Calculated properties

Compound & Space group & Case & lab value & Theory & Remark & Result \\
\hline
YAlO3 & Pnma & - & electronic permittivity 3.7 (orthorhombic distorted perovskite (Pbnm), single crystal, along c, 300 K, spectroscopic ellipsometry) & r²SCAN & - & frequency of the strongest Raman-active phonon 343 cm⁻¹; percentage of the total Raman spectral area in the strongest line 24; absolute Raman efficiency of the dominant peak 34 ×10⁻⁹ per cm per sr; differential Raman cross section per unit volume summed over all lines 140 ×10⁻⁹ per cm per sr; Tr(ε$_∞$)/3 3.84 \\
orthorhombic BiMn$_2$O$_2$(AsO$_4$) & Pnma, orthorhombic & - & - & r²SCAN+U & has imaginary modes & maximum imaginary frequency in the phonon spectrum (given as negative) -37 cm⁻¹; maximum phonon wavenumber 900 cm⁻¹ \\
monoclinic Bi$_2$In$_4$S$_9$ & P2$_1$/m, monoclinic & - & - & r²SCAN and r²SCAN+rVV10 & - & highest polar LO phonon frequency 365 cm⁻¹ \\
monoclinic InCrF$_4$ & C2/m, monoclinic & at 300 K & - & r²SCAN+U+rVV10 & - & median mean free path of heat carriers 4.0 nm; median group velocity of heat-carrying phonons 2.8 km s⁻¹; median lifetime of the phonons responsible for heat conduction 1.1 ps \\
monoclinic YAs$_3$O$_9$ & Cc, monoclinic & - & - & r²SCAN & - & maximum thickness-shear-mode (TSM) coupling coefficient k² 3.2 %; maximum effective transverse piezoelectric coefficient e$_{31}$,f 0.28 C/m2; energy harvesting figure of merit in the optimum orientation 1.3 GPa \\
monoclinic AgP$_2$Se$_6$ & C2/c, monoclinic & - & - & r²SCAN+rVV10 & - & maximum phonon wavenumber 453 cm⁻¹ \\
Ba3Si6O9N4 & P3 & - & - & r²SCAN & - & elastic constant C$_{15}$ -16.3 GPa \\
monoclinic CaMg$_5$Se$_6$ & C2/m, monoclinic & - & - & r²SCAN & - & static dielectric constant ε$_0$ 17.6 \\